Task: estimate the SevenNet-l3i5+D3(BJ) (machine-learned potential) result for MgI$_{2}$ [R$\bar{3}$m] (remark: without LO-TO splitting).
Answer: highest optical phonon frequency at Γ 232 cm-1

Task: estimate the PW91 result for MgZn$_{2}$O$_{3}$ [P6$_{3}$mc] (at 6 gigapascals).
Answer: CBM effective mass 0.23 m_e

Task: estimate the MACE-MPA-0 (machine-learned potential) result for In2BP2As [Imm2].
Answer: E$_{f}$ -0.04 eV/atom

Q: What does PET-OMat-S (machine-learned potential) give for TaMo$_{5}$N$_{6}$ [C2/m]?
A: The mean atomic volume is 10.2 Å³ per atom.

Task: estimate the PBEsol result for YZnPb [Imma].
Answer: E$_{f}$ -0.26 eV/atom

Q: What does r2SCAN+D3(BJ) give for bixbyite Y$_{2}$O$_{3}$?
A: The Poisson's ratio (Voigt–Reuss–Hill average) is 0.309, the aggregate compressional wave velocity V$_{P}$ is 6.888 km s⁻¹, the transverse sound velocity v$_{t}$ of the polycrystalline aggregate is 3.620 km s⁻¹ and the Debye temperature (elastic) is 490.7 K.
Measurements on Y2O3 (Ia-3) find a Poisson's ratio of 0.29 (ceramic, Raytran yttria), a longitudinal speed of sound of 6.931 km/s (polycrystal, 99.7% dense, ultrasonic), a transverse speed of sound of 3.712 km/s (polycrystal, 99.7% dense, ultrasonic) and a Debye temperature of 460 K (bixbyite).

Task: estimate the PBE result for zinc-blende InAs ((001)-plane biaxial strain: -1.6%) (remark: without LO-TO splitting).
Answer: highest optical phonon frequency at Γ 203 cm-1
Measurements on unstrained InAs (F-43m) find a highest zone-centre phonon of 216.3 cm⁻¹ (Raman line scan).

Task: estimate the PBE result for LaAuO$_{2}$ [P$\bar{6}$m2].
Answer: E$_{f}$ -1.75 eV/atom

Q: What does r2SCAN give for ZnCu$_{2}$ [I4/mmm]?
A: The electronic density of states near the Fermi level (within about 0.2 eV) is 0.280 states/eV per atom and the mean carrier speed at the Fermi energy is 11.48 10⁵ m/s.

Q: What does r2SCAN give for GeSi$_{4}$C$_{5}$ [I$\bar{4}$]?
A: The mean atomic volume is 10.6 Å³ per atom.

Task: estimate the optB88-vdW result for CaHfTa$_{2}$O$_{8}$ [P2] (remark: doubtful).
Answer: CBM effective mass 1.62 m_e

Task: estimate the PBEsol result for alpha-PbF$_{2}$ ((010)-plane biaxial strain: +0.5%).
Answer: CBM effective mass 0.87 m_e

Q: What does WC give for KLiO [F$\bar{4}$3m]?
A: The E$_{f}$ is -1.21 eV/atom.

Task: estimate the PBEsol result for WHf2SiO8 [P2].
Answer: mean atomic volume 10.6 Å³ per atom

Task: estimate the PBEsol result for ScCu$_{2}$InO$_{4}$ [C2/m] ((010)-plane biaxial strain: -4.5%).
Answer: strain energy per atom 53.36 meV atom⁻¹ and average in-plane stress (tensile positive) -14.36 GPa

Task: estimate the mBJ result for paraelectric LiNbO$_{3}$ [R$\bar{3}$c].
Answer: computed bandgap energy 3.41 eV
Experiment gives LiNbO3 (R3c) a band gap of 4.0 eV (approximate value).

Q: What does PET-OMat-S (machine-learned potential) give for LiMgAuSn [F$\bar{4}$3m]?
A: The mean atomic volume is 18.6 Å³ per atom.
In the lab, it shows a volume of 16.89 Å³/atom (diffraction).

Task: estimate the GFN1-xTB (tight binding) result for In$_{5}$P$_{4}$Sb [R3m] ((0001)-plane biaxial strain: -3%).
Answer: mean atomic volume 26.9 Å³ per atom

Task: estimate the LDA result for SnMoS$_{4}$ [P3m1] (remark: doubtful: it includes the strain energy of another functional's geometry).
Answer: E$_{f}$ -0.55 eV/atom

Q: What does PET-MAD-S 1.6 (machine-learned potential) give for PtPdSi [Amm2] ((001)-plane biaxial strain: -0.8%)?
A: The strain energy per atom is 0.872 meV atom⁻¹ and the average in-plane stress (tensile positive) is -1.192 GPa.

Task: estimate the PBE result for SnGeSe$_{2}$ [R3m].
Answer: E$_{f}$ -0.32 eV/atom

Task: estimate the LDA result for BiSbSe$_{2}$ [P3m1] (in the BiSbTe$_{2}$ lattice).
Answer: electronic density of states near the Fermi level (within about 0.4 eV) 0.179 states/eV per atom

Q: What does PBE give for PrV3Cr [Pbcm]?
A: The lattice parameter a is 14.84 Å, the lattice parameter b is 5.305 Å and the c is 4.680 Å.

Q: What does PBE give for hcp Fe [P63/mmc]?
A: The C$_{13}$ is 145.8 GPa, the C$_{33}$ is 608.4 GPa and the C$_{44}$ is 173.8 GPa.

Task: estimate the PBEsol result for VTaO4 [I-4m2] (spins alternating (001) planes) (remark: doubtful).
Answer: electronic density of states near the Fermi level (within about 0.4 eV) 0.474 states/eV per atom

Task: estimate the PBE result for Ga4AlSb5 [I-4m2].
Answer: C$_{44}$ 36.02 GPa, Poisson's ratio (Voigt–Reuss–Hill average) 0.237, estimated Vickers hardness (empirical correlation) 4.360 GPa, aggregate compressional wave velocity V$_{P}$ 4.070 km s⁻¹, transverse sound velocity v$_{t}$ of the polycrystalline aggregate 2.390 km s⁻¹ and Debye temperature (elastic) 253.7 K

Q: What does HSE06@PBE give for I-AuBr (+2% biaxial (110) strain at constant perpendicular cell length)?
A: The computed minimum direct band gap is 2.573 eV.

Task: estimate the PBE result for Ta$_{2}$RuFe [P4/mmm] (in the V$_{2}$RuFe lattice).
Answer: electronic density of states near the Fermi level (within about 0.2 eV) 0.702 states/eV per atom, mean carrier speed at the Fermi energy 4.145 10⁵ m/s, spin polarization ratio near the Fermi energy 41.68 % and maximum local spin moment 1.179 Bohr magnetons

Task: estimate the r2SCAN result for CaPrMn$_{2}$O$_{6}$ [Pmn2$_{1}$] (remark: 4f levels left out).
Answer: computed E$_{CBM}$ − E$_{VBM}$ over the mesh k-points only (may exceed the true E$_{g}$, taken as 0 if below 0.1 eV) 0.00 eV

Q: What does LDA give for W$_{3}$MoO$_{12}$ [Cmmm]?
A: The E$_{f}$ is -2.41 eV/atom.

Task: estimate the PBEsol result for Ge3Si3N8 [P-6] (+1.5% uniaxial strain along [1-100]).
Answer: strain energy per atom 1.870 meV atom⁻¹ and uniaxial tensile stress (negative in compression) 3.805 GPa

Q: What does PBEsol give for KCdSb [P4/nmm] (+1.5% strain along [110], no Poisson relaxation) (remark: doubtful)?
A: The lowest q = 0 optical phonon frequency ν$_{opt}$ (minus sign if imaginary) is 35.48 cm-1.